First-principles data

| Formula | Symmetry | Case | Method | Remark | Result | experiment |
|---|---|---|---|---|---|---|
| Li3ClI2 | Imm2 | tellurium on the iodine site (TeI), 1-in-10 replacement | HSE06 | - | ΔE_sub 2.31 eV | - |
| alpha-WO3 (101) | P4/ncc | 11.0 Å thick layer | r²SCAN | - | work function φ 5.97 eV | WO3 (P21/c): work function 5.7 eV |
| indium gallium selenide InGaSe2 | P3m1 | nanosheet, 1L | LDA | - | calculated lowest direct band-gap energy E_dir 1.520 eV | - |
| hafnium scandium arsenide Hf3ScAs2 | P-4m2 | - | MS-B86bl | doubtful | mean density of states in a window of roughly ±0.4 eV centred on EF 0.665 states/eV per atom; alloy formation enthalpy from the P4/nmm parent compounds Sc2As and Hf2As 87.38 meV per atom | - |
| CaPtF6 | R-3 | - | r²SCAN | - | unit-cell parameter a 5.223 angstrom; unit-cell parameter c 14.87 angstrom | a = 5.24, c = 14.78 Å (diffraction) |
| MnFeSi2 | P21 | - | vdW-DF2 | - | mean density of states in a window of roughly ±0.2 eV centred on EF 0.678 states/eV per atom; spin polarization near the Fermi level -44.49 %; highest spin moment of any atom 0.740 μ_B | - |
| intermetallic Y2PtIn (110) | P4/mmm | 12.5 Å thick layer | HSE06 | - | work function φ 3.40 eV | - |
| AgBSe2 | P-1 | nanosheet, 1L | r2SCAN+rVV10 | - | calculated lowest direct band-gap energy E_dir 1.936 eV | - |
| CdCN2 | R-3m | Sn substituting for Cd, 1 in 8 | vdW-DF-C09 | doubtful: it includes the strain energy of another functional's geometry | ΔE_sub 0.56 eV | - |
| rubidium potassium cadmium arsenide RbKCd2As2 | P-3m1 | (11-20) slab, 11.3 Å thick layer | mBEEF | doubtful: it includes the strain energy of another functional's geometry | surface energy γ 0.41 J/m² | - |
| magnesium zinc sulfide MgZnS2 | I-42d | neutral magnesium-on-zinc antisite defect (MgZn), relative to the pure elements, supercell of 32 atoms | PET-OMat-S (machine-learned potential) | - | ΔEf -1.18 eV | - |
| Cd5S4Te (100) | I-4m2 | 6.3 Å thick layer | HSE12 | - | CBM depth below vacuum 3.61 eV | - |
| scheelite-type ScVO4 | I41/a | Pb substituting for V, 25% Pb | r²SCAN | - | total magnetic moment per cell 1 μ_B; highest spin moment of any atom 0.221 μ_B | - |
| intermetallic IrCuZnGa (100) | I-4m2 | 5.7 Å thick layer | r2SCAN+SOC | - | work function φ 4.63 eV | - |
| iron cobalt hafnium silicide FeCoHfSi2 | I-4m2 | gold on the cobalt site (AuCo), 1-in-5 replacement | optPBE-vdW | doubtful: it includes the strain energy of another functional's geometry | ΔE_sub 1.79 eV | - |
| Ga4Fe6Si3Ge5 | Amm2 | - | r²SCAN | - | formation energy per atom 0.05 eV/atom | - |